Calculated properties

HSEsol predicts that TiCr2 (Fd-3m) (at 16 GPa) has an electronic density of states near the Fermi level (within about 0.2 eV) of 0.332 states/eV per atom.
GGA-PBEsol gives ordered Zr0.5Ti0.5Co (P42/mmc) a net magnetization of 0.22 μB/atom.
AM05 gives Co3CuInSb (P3m1) a cell volume per atom of 13.2 Å³/atom.
r2SCAN+rVV10 predicts that Fe5Ga (P4/mmm) has a ΔHf of -0.05 eV/atom.
TASK gives C7H5Br2NO2 (P-1) (at 1.5 GPa) a computed direct gap Eg,dir of 3.279 eV.
HSE predicts that TaV5Rh2 (P-4m2) (+2% biaxial strain in the (001) plane) (remark: doubtful: the average over energy may be far from the value at the Fermi level itself, and can even change the other way) has an electronic density of states near the Fermi level (within about 0.2 eV) of 0.310 states/eV per atom.
GGA-PBEsol predicts that Ag2SiTe3 (Imm2) has an isotropic shear modulus μ (Hill approximation) of 15.07 GPa, an aggregate Young's modulus Y (VRH) of 41.08 GPa, a ν_VRH of 0.363, a longitudinal wave velocity of the polycrystalline aggregate of 3.454 km/s, a polycrystalline shear wave velocity of 1.600 km/s and an elastic Debye temperature θD of 173.7 K.
PET-OMAD-S (machine-learned potential) gives Cs2SeO3 (cesium selenite) (P321) a cell volume per atom of 24.4 Å³/atom.
r2SCANh predicts that RaMoF6 (R-3m) (biaxially strained by -1% in the (11-20) plane) has a computed Eg of 1.77 eV.
rev-vdW-DF2 gives VPtS4 (Cm) (spins parallel) a net magnetization of 0.16 μB/atom.
PET-MAD-S 1.6 (machine-learned potential) gives Lu3Se2S (Immm) an isotropic shear modulus μ (Hill approximation) of 47.92 GPa, an aggregate Young's modulus Y (VRH) of 123.0 GPa, a ν_VRH of 0.284, a longitudinal wave velocity of the polycrystalline aggregate of 4.129 km/s, a polycrystalline shear wave velocity of 2.269 km/s and an elastic Debye temperature θD of 271.9 K.
LDA gives Hg4P6N12O (I-43m) a direction-averaged hole mass mh (harmonic mean) of 2.221 m_e, an isotropic shear modulus μ (Hill approximation) of 48.00 GPa, an aggregate Young's modulus Y (VRH) of 132.2 GPa, a single-crystal elastic constant C11 of 232.0 GPa and a single-crystal elastic constant C12 of 153.2 GPa.
r²SCAN predicts that TiZnAl (P63/mmc) (under uniaxial strain of +2% in the [1-100] direction) has a cell length a of 4.311 Å, a unit cell dimension c of 5.839 Å, a ρ of 5.018 g/cm3, an average distance from each atom to its closest neighbor of 2.595 Å, a shortest Zn–X distance (X in the first shell) of 2.466 Å and a distance from zinc to the furthest atom in its first coordination sphere of 2.490 Å.
optB88-vdW predicts that AuIF6 (Immm) (remark: doubtful) has a direction-averaged hole mass mh (harmonic mean) of 0.416 m_e.
GGA-PBEsol gives Cu3VS4 (I-42m) a cell volume per atom of 17.4 Å³/atom. Experiment gives Cu3VS4 (P-43m) a volume of 19.59 Å³/atom (diffraction).
SevenNet-0+D3(BJ) (machine-learned potential) gives CH4N2Se (P4/nmm) (remark: doubtful: it relaxed to a cell whose proportions differ from the given one's by over 8%) a single-crystal elastic constant C44 of 8.11 GPa and a ν_VRH of 0.312.
r²SCAN predicts that PtS (platinum(II) sulfide) (P63mc) has a ΔHf of -0.05 eV/atom. Experiment gives PtS (P42/mmc) a formation enthalpy of -19.86 kcal/mol (298 K).
SCAN gives Ba2LaCoO6 (Fm-3m) (biaxially strained by +2% in the (001) plane) a net magnetization of 0.20 μB/atom.
r2SCAN+D3(BJ) gives TiNb3S4Se4 (P3m1) a spin polarization near the Fermi level of -37.53 % and a highest spin moment of any atom of 0.542 μ_B.
r²SCAN predicts that LiScTaCoCu2Al3 (Pm) has a bulk elastic modulus of 108 GPa.
HSEsol predicts that NiPdAuZn3 (I4/mmm) (biaxially strained by -0.75% in the (110) plane) has a computed Eg of 0.00 eV.
r²SCAN predicts that ordered ZnSe0.2Te0.8 (Cm) (under uniaxial strain of +1% in the [001] direction) has a cell length a of 14.13 Å, a b-axis length of 4.256 Å, a unit cell dimension c of 10.54 Å, a ρ of 5.540 g/cm3, an average distance from each atom to its closest neighbor of 2.576 Å and a shortest Te–X distance (X in the first shell) of 2.635 Å.
r²SCAN gives NaLiWO4 (I-4) (constrained to the NaLiCrO4 lattice) (remark: doubtful) a direction-averaged hole mass mh (harmonic mean) of 5.398 m_e.
GGA-PBEsol gives NaSnSb (P63mc) a cell volume per atom of 30.9 Å³/atom.
HSE predicts that CdS (R3m) (-1.5% uniaxial strain along [1-100]) has a unit cell dimension c of 51.08 Å, a ρ of 4.717 g/cm3, an average distance from each atom to its closest neighbor of 2.543 Å, a shortest S–X distance (X in the first shell) of 2.542 Å, a distance from sulfur to the furthest atom in its first coordination sphere of 2.553 Å and an avg. transverse strain εT of 0.527 %. In experiments on unstrained CdS (P63mc), the density is 4.9 g/cm³.
PET-OMAD-S+D3(BJ) (machine-learned potential) gives Sc6WO12 (R-3) (biaxially strained by -2.4% in the (0001) plane) a strain energy of 14.18 meV/atom and a ⟨σ∥⟩ (tension positive) of -8.991 GPa.
GGA-PBEsol predicts that Mo3Co3Ni2 (Pmm2) (constrained to the Mo3Co3Pt2 lattice) has an electronic density of states near the Fermi level (within about 0.2 eV) of 1.104 states/eV per atom, a spin polarization near the Fermi level of -29.46 %, an isotropic shear modulus μ (Hill approximation) of 56.86 GPa, an aggregate Young's modulus Y (VRH) of 151.4 GPa, a highest spin moment of any atom of 1.709 μ_B and a ν_VRH of 0.332.
r²SCAN predicts that Co2Pb3 (P-3m1) has an electronic density of states near the Fermi level (within about 0.2 eV) of 0.710 states/eV per atom, a spin polarization near the Fermi level of -30.87 % and a highest spin moment of any atom of 1.501 μ_B.
r2SCAN+D3(BJ) predicts that VWS3Se (P3m1) (at 2 GPa) has a cell length a of 3.186 Å, a unit cell dimension c of 24.01 Å, a ρ of 6.453 g/cm3, an average distance from each atom to its closest neighbor of 2.392 Å, a shortest S–X distance (X in the first shell) of 2.348 Å and a distance from sulfur to the furthest atom in its first coordination sphere of 2.396 Å.
GGA-PBEsol gives VPtAl (P63/mmc) (ferromagnetic) (remark: doubtful) a net magnetization of 0.06 μB/atom.
r2SCAN+D3(BJ) predicts that tetragonal CHN (I4mm) (remark: doubtful: two programs disagree under rVV10) has a cell volume per atom of 12.8 Å³/atom.
GLLB-SC gives scheelite-type SrMoO4 (I41/a) (at 16 GPa) (remark: doubtful) a direction-averaged hole mass mh (harmonic mean) of 3.306 m_e.